| crystal | symmetry | case | method | result | lab value |
|---|---|---|---|---|---|
| monoclinic GaAlO3 | - | - | DFT-PBEsol | formation energy -2.5 eV per atom | - |
| B20 NiSi | P213 | - | SevenNet-l3i5 (machine-learned potential) | volume 11 Å³ per atom | NiSi (Pnma): volume 12.09 Å³/atom (diffraction) |
| TiGe2O6 | C2, monoclinic | - | DFT-PBEsol | volume 15 Å³ per atom | - |
| beta-silicon nitride | - | -1.6% (0001) biaxial strain | PBE+D3 | volume 10 Å³ per atom | unstrained Si3N4 (P63/m): volume 10.42 Å³/atom (diffraction) |